Within r2SCAN, MgTiN2 in R-3m, no. 166 is found to have a calculated energy band gap of 0.64 eV.
BiAs3O6 in P213, no. 198 was studied in HSE06, where its calculated energy band gap equals 4.52 eV.
Within LDA, Th2AsI2 in R-3m, no. 166 is found to have a calculated energy band gap of 0.00 eV.
Within HSE06, CaO2 in Pnnm is found to have a calculated energy band gap of 5.48 eV.
Within r2SCAN+rVV10, 2H-AgGaO2 in P63/mmc, no. 194 is found to have a calculated energy band gap of 1.14 eV. In the lab, AgGaO2 (α, delafossite, R-3m) shows a band gap of 2.38 eV.
Within HSE06+D3, BiInTeSe in R3m, no. 160 is found to have a calculated energy band gap of 0.00 eV.
CaThP2 in R-3m, no. 166 was studied in HSE06, where its calculated energy band gap equals 0.86 eV.
Bi2SeS2 in Pnma, no. 62 was studied in HSE06, where its calculated energy band gap equals 1.79 eV.
Ba3GeO in Pm-3m, no. 221 was studied in r2SCAN+rVV10, where its calculated energy band gap equals 0.00 eV. Experiment gives Ba3GeO (orthorhombic inverse perovskite, Pnma) a band gap of 0.58 eV (ceramic, 300 K, diffuse reflectance).
MgCdSb4 in P21, no. 4 was studied in HSE06, where its calculated energy band gap equals 1.41 eV.
orthorhombic CdSnN2 was studied in HSE06, where its calculated energy band gap equals 0.85 eV.
Within r2SCAN, Ru3IrHgSb9Te3 in R3, no. 146 is found to have a calculated energy band gap of 0.45 eV.
Within HSE06, V7SbO20 in P1, no. 1 is found to have a calculated energy band gap of 2.78 eV.
Within HSE06, As2TeS2 in C2 is found to have a calculated energy band gap of 1.86 eV.
LiAsO3 in R3c was studied in r2SCAN, where its calculated energy band gap equals 2.26 eV.
Within HSE06, CaNiO2 in R-3m is found to have a calculated energy band gap of 5.15 eV.
Within an optimally tuned hybrid with spin-orbit coupling, MgMoSeO6 in P21212, no. 18 is found to have a calculated energy band gap of 5.11 eV.
Within HSE06+D3, InGeSe in R-3m, no. 166 is found to have a calculated energy band gap of 0.84 eV.
MgCd2ZnSb4 in P21, no. 4 was studied in HSE06, where its calculated energy band gap equals 0.70 eV.
alpha-ZnP2O6 was studied in HSE06, where its calculated energy band gap equals 7.03 eV.
CaNb4O8 in Cm, no. 8 was studied in r2SCAN, where its calculated energy band gap equals 0.00 eV.
CHB in P4/nmm, no. 129 was studied in HSE06, where its calculated energy band gap equals 2.31 eV.
Be5Ge2Si3N10 in P-4m2, no. 115 was studied in HSE06, where its calculated energy band gap equals 4.61 eV.
Within r2SCAN, CsCdIBr2 in P4/mmm, no. 123 is found to have a calculated energy band gap of 0.89 eV.
K4Li2WNiAs4 in I222, no. 23 was studied in r2SCAN+rVV10, where its calculated energy band gap equals 0.38 eV.
La2Y5Ac4ScO18 in P21/c, no. 14 was studied in HSE06, where its calculated energy band gap equals 6.13 eV.
TlCuCdSiS4 in P31, no. 144 was studied in HSE06, where its calculated energy band gap equals 2.80 eV.
Within HSE06, antiperovskite Ca3SnO in Pm-3m is found to have a calculated energy band gap of 0.37 eV.
Within r2SCAN, KBiTi2O6 in Amm2, no. 38 is found to have a calculated energy band gap of 2.93 eV. In experiments on K0.5Bi0.5TiO3 (alloy, P4mm), the optical gap is 3.01 eV (ceramic, direct, (αhν)^2 plot, UV-visible Tauc plot).
Li8Mg4Hg3ZnP8 in P-4, no. 81 was studied in DD-RSH-CAM with spin-orbit coupling, where its calculated energy band gap equals 1.96 eV.
Within HSE06, MgAl3NOF12 in Cm, no. 8 is found to have a calculated energy band gap of 4.45 eV.
Cu2CdGeTeSe3 in Cm, no. 8 was studied in HSE06, where its calculated energy band gap equals 0.79 eV.